Calculated properties

ScBN2 [P3m1], (11-20) surface, 4.6 Å film | DFT-HSE06 | mean nearest-neighbour (NN) spacing: 1.624 Å | film thickness measured between the outermost atomic centers: 3.503 Å | shortest interatomic distance: 1.467 Å
hexagonal zinc telluride [P63mc], phosphorus on the tellurium site (PTe), 1 in 18 | DFT-r2SCAN | ΔE_sub: 1.22 eV
MgRuNiGa [F-43m], (110) surface, 4.2 Å film | r²SCAN+rVV10 | surface formation energy: 1.75 J/m²
strontium monotelluride (SrTe) [P63/mmc], (10-10) surface, 4.0 Å film | DFT-PBEsol | CBM depth below vacuum: 2.88 eV; vs experiment: SrTe (Fm-3m): electron affinity = 2.4 eV (temperature dependence of conductivity and thermionic emission)